According to PBE+D3(BJ), Bi$_{2}$Te$_{3}$ (R$\bar{3}$m) (biaxial ε$_{∥}$ = -0.75%, (0001) plane) (remark: doubtful: the gap is so narrow that the bands may be inverted) has a hole effective mass (harmonic mean over directions) of 0.056 m_0. Experimentally, unstrained Bi2Te3 (R-3m) has a hole mass of 0.2 m_e (300 K).

At the PET-MAD-S 1.6+D3(BJ) (machine-learned potential) level, LiAsBr4 (R-3m) shows a compression modulus of 37 GPa.

At the PBEsol level, Pt3Fe (Cmmm) shows a near-Fermi-level density of states (DOS, window half-width ≈ 0.2 eV) of 0.998 states/eV per atom, an avg. Fermi velocity v$_{F}$ of 3.768 10⁵ m/s, a DOS spin polarization near E$_{F}$ of -34.12 % and a maximum atom-resolved spin moment of 3.090 μ_B. Experiment gives Pt3Fe (phase not stated) an ordered moment of 3.3 μB (for Fe).

According to LDA, NbVSi$_{4}$ (F222) (at a pressure of 2.5 GPa) has a near-Fermi-level density of states (DOS, window half-width ≈ 0.2 eV) of 0.419 states/eV per atom.

According to PBE, WRu3O8 (R-3) (remark: doubtful: it includes the strain energy of another functional's geometry) has a ΔH$_{f}$ of -1.2 eV atom⁻¹.

At the SCAN level, willemite-II Si$_{3}$N$_{4}$ (biaxial ε$_{∥}$ = -1.5%, (111) plane) shows a V/N of 9 Å^3/atom. As measured, unstrained Si3N4 (P63/m) has a volume of 10.39 Å³/atom (150 K, diffraction).

At the PBE level, ilmenite-type MgGeO$_{3}$ shows a V/N of 10 Å^3/atom. In experiments on it, the volume is 9.67 Å³/atom (diffraction).

According to r2SCAN, delta-NbN (at a pressure of 7.5 GPa) has an avg. Fermi velocity v$_{F}$ of 8.799 10⁵ m/s.

According to PBE+D3(BJ), TiSn2S6 (P-3m1) has a mass density of 4.181 g cm⁻³, a mean nearest-neighbour distance of 2.525 Å, a lattice parameter a of 3.577 Å, a lattice constant c of 17.12 Å and a mean S-site bond distance (CN = 3) of 2.525 Å.

At the PET-MAD-S 1.6 (machine-learned potential) level, CuAuSn (I4/mmm) (biaxial ε$_{∥}$ = -3%, (110) plane) shows a V/N of 18 Å^3/atom.

According to PBEsol, Al$_{2}$Zr$_{2}$O$_{7}$ (C2/m) (at a pressure of 12 GPa) has a V/N of 11 Å^3/atom.

According to GW (G0W0@PBE), SrTiO$_{3}$ (Amm2) (ε = +1.6% along [100], all other strain components zero) has a calculated bandgap energy of 3.4 eV. As measured, unstrained SrTiO3 (cubic perovskite, Pm-3m) has a band gap of 3.2 eV.

According to r2SCAN, B$_{4}$NPSb$_{2}$ (R3m) has a near-Fermi-level density of states (DOS, window half-width ≈ 0.2 eV) of 0.105 states/eV per atom.

At the HSE03 level, TeSe$_{2}$ (P4$_{3}$2$_{1}$2) (remark: doubtful: the step to a band edge, which was taken from another method's bands, may not hold here) shows a calculated minimum direct band gap of 1.325 eV.

According to r2SCAN, SrZrSe$_{3}$ (P6$_{3}$/mmc) (at a pressure of 0.5 GPa) has a lattice parameter a of 7.066 Å, a lattice constant c of 6.381 Å, a mass density of 5.004 g cm⁻³, a mean nearest-neighbour distance of 2.844 Å, a minimum first-shell distance around Zr of 2.671 Å and a first-shell Zr bond distance (max.) of 2.671 Å.

At the PET-OMat-S (machine-learned potential) level, ordered Ta$_{0.5}$Nb$_{0.5}$N (Pmma) shows a ΔH$_{f}$ of -1.1 eV atom⁻¹.

According to r2SCAN, Tl$_{2}$As$_{2}$SnS$_{6}$ (P$\bar{3}$) ((0001)-plane biaxial strain: +2.4%, cell clamped out of plane) has a calculated minimum direct band gap of 1.097 eV. Measurements on unstrained Tl2As2SnS6 (P-3) find a band gap of 1.68 eV (powder, diffuse reflectance).

At the MACE-MPA-0 (machine-learned potential) level, MnPt$_{3}$O$_{8}$ (C2/m) (biaxial ε$_{∥}$ = +0.75%, (001) plane) shows a strain energy of 0.728 meV atom⁻¹ and a ⟨σ$_{∥}$⟩ (tension positive) of 1.355 GPa.

According to PBE, Li$_{2}$CuAlAs$_{2}$ (R3m) (at a pressure of 10 GPa) has a near-Fermi-level density of states (DOS, window half-width ≈ 0.2 eV) of 0.079 states/eV per atom.

According to PET-OMat-S (machine-learned potential), CsGa7 (R-3m) (+2% uniaxial strain along [0001]) has a V/N of 24 Å^3/atom. As measured, unstrained CsGa7 (R-3m) has a volume of 22.97 Å³/atom (diffraction).

According to PET-MAD-S 1.6 (machine-learned potential), white tin (Sn) has a V/N of 28 Å^3/atom. Experiment gives it a volume of 27.05 Å³/atom (diffraction).

At the GFN1-xTB (tight binding) level, Ga$_{2}$AlAs$_{3}$ (P3m1) (biaxial ε$_{∥}$ = +1.6%, (0001) plane) shows a strain energy of 4.131 meV atom⁻¹ and a ⟨σ$_{∥}$⟩ (tension positive) of 1.765 GPa.

At the PET-OMat-S (machine-learned potential) level, Pt$_{3}$Hg$_{3}$Mg$_{2}$ (Pm) shows a ΔH$_{f}$ of -0.3 eV atom⁻¹.

According to PBE, Ba2ZnS3 (Pnma) (-1% biaxial strain in the (001) plane) has a V/N of 27 Å^3/atom. When unstrained Ba2ZnS3 (Pnma) is measured, the volume is 26.74 Å³/atom (diffraction).